First-principles data

Within r²SCAN, BaNiCuSi (space group P6_3mc) is found to have an ab-plane electron-phonon resistivity at 300 K of 12.62 uOhm cm, a phonon-limited resistivity along the c axis at 300 K of 226.7 uOhm cm, an electron-phonon coupling constant λ of 0.335 and a 300 K electron mean free path of 7.774 nm.
Within PBEsol, LaCuC2 (space group Amm2) (remark: doubtful) is found to have a lattice constant c of 6.271 angstrom.
Mg3TaRh4 (space group R-3m) was studied in r²SCAN, where its E_f equals -0.66 eV atom⁻¹.
kesterite-type MgCu2SnSe4 (under +4.5% shear between [110] and [001]) was studied in PBEsol, where its E_strain equals 4.347 meV/atom and its τ_shear equals 1.323 GPa.
Hf2ZrS3Se3 (space group P3m1) (0.5 GPa) was studied in HSE06+D3, where its calculated VBM–CBM gap equals 0.92 eV.
RbNbO3 (space group P4mm) (on the lattice of KNbO3) was studied in r²SCAN (remark: without LO-TO splitting), where its maximum zone-center phonon frequency (no LO-TO splitting) equals 609 cm-1.
Within WC, LaAg4Si2 (space group I4/mmm) is found to have a mean density of states in a window of roughly ±0.2 eV centred on EF of 0.344 states/eV per atom.
LiCdBi (space group F-43m) was studied in PET-OMAD-S (machine-learned potential), where its longitudinal sound speed in the polycrystalline material equals 2.964 km s⁻¹, its aggregate shear-wave velocity VS equals 1.594 km s⁻¹ and its ΘD (elastic) equals 178.6 K.
PtFe2 (space group Fm-3m) was studied in LDA, where its mean density of states in a window of roughly ±0.2 eV centred on EF equals 1.241 states/eV per atom, its average band velocity magnitude at EF equals 2.252 10⁵ m/s, its spin polarization around the Fermi energy equals -69.73 % and its maximum local spin moment equals 2.736 μB.
Within RS-DDH, MgCd2SeSTe (space group Cm) (under biaxial strain of +3% in the (001) plane, other dimensions fixed) is found to have a calculated direct gap Eg,dir of 2.016 eV.
Within OFR2, SrIn2P2 (space group R-3m) is found to have a hole effective mass (harmonic mean over directions) of 0.127 mₑ.
MgCd2Hg2Se5 (space group I-4m2) was studied in r²SCAN, where its a equals 4.332 angstrom, its lattice constant c equals 30.46 angstrom, its volumetric mass density equals 6.070 g/cm³ and its average nearest-neighbor distance equals 2.638 angstrom.
Nb5W3 (space group P4/mmm) was studied in PBEsol, where its lowest zone-centre optic mode frequency (negative when imaginary) equals 48.28 cm-1, its ab-plane electron-phonon resistivity at 300 K equals 6.933 uOhm cm, its phonon-limited resistivity along the c axis at 300 K equals 10.61 uOhm cm, its electron-phonon coupling constant λ equals 0.462 and its 300 K electron mean free path equals 9.427 nm.
When Ga2Te5 (I4/m) is measured, the smallest direct gap is 1.36 eV (film, optical absorption corrected for scattering). Within HSE06, digallium pentatelluride (space group I4/m) (uniaxial strain ∥ [001]: +2.4%, transverse dimensions constant) is found to have a calculated direct gap Eg,dir of 1.709 eV.
Ca2La4Sn2ON (space group I4/mmm) was studied in r²SCAN (remark: without LO-TO splitting), where its maximum zone-center phonon frequency (no LO-TO splitting) equals 338 cm-1.
Within PET-MAD-S 1.6 (machine-learned potential), Cu2Ga2STe3 (space group C2) is found to have a bulk modulus B0 of 57 GPa.